Simulation summary

Calculations on GeZrO₄ (space group P2₁/m) (under uniaxial strain of +2% in the [010] direction) with DFT-PBE yield a maximum first-shell Zr–neighbour separation r_max of 2.208 angstrom and a mean lateral strain ε_lat of -0.127 %.
As measured, K2CO3 (P21/c) has a volume of 15.71 Å³/atom (diffraction). Calculations on beta-K₂CO₃ with DFT-PBEsol yield a volume of 15.5 A^3/atom.